{"formula": "Li2O", "sg": "P42/mnm", "case": "-2.4% biaxial strain in the (110) plane", "xc": "DFT (LDA)", "⟨ε_∞⟩": 3.030, "orientationally averaged refractive index in the long-wavelength limit": 1.741, "lab value": "unstrained Li2O (Fm-3m): electronic permittivity = 2.68 (infrared reflectivity), refractive index = 1.644 (at 589.3 nm, 293 K)"}
{"formula": "HfPtO4", "sg": "I41md", "xc": "DFT-PBEsol", "remark": "doubtful", "⟨ε_∞⟩": 7.421, "orientationally averaged refractive index in the long-wavelength limit": 2.724}
{"formula": "AuLaOS", "sg": "No. 67", "xc": "DFT-PBEsol", "remark": "doubtful", "⟨ε_∞⟩": 9.011, "orientationally averaged refractive index in the long-wavelength limit": 3.002}
{"formula": "Mg4Cd2SOTe4", "sg": "No. 5", "xc": "DFT-PBEsol", "remark": "doubtful", "⟨ε_∞⟩": 6.643, "orientationally averaged refractive index in the long-wavelength limit": 2.577}
{"formula": "CaBi2ZrO6", "sg": "R3", "xc": "DFT (LDA)", "⟨ε_∞⟩": 5.504, "orientationally averaged refractive index in the long-wavelength limit": 2.346, "Δn (n_e − n_o)": -0.081, "min. optical phonon freq. at Γ (imag. as negative) [1/cm]": 86.58}
{"formula": "Ag2TlInI4", "sg": "P2/m", "case": "on the lattice of Na2TlInI4", "xc": "GAM", "⟨ε_∞⟩": 6.004, "orientationally averaged refractive index in the long-wavelength limit": 2.450}
{"formula": "ThRb2Br2I4", "sg": "No. 12", "xc": "DFT-PBEsol", "⟨ε_∞⟩": 3.624, "orientationally averaged refractive index in the long-wavelength limit": 1.904}
{"formula": "Hf3N4", "sg": "C2/m", "case": "-0.75% biaxial strain in the (001) plane", "xc": "DFT (r2SCAN)", "remark": "doubtful", "⟨ε_∞⟩": 8.604, "orientationally averaged refractive index in the long-wavelength limit": 2.933}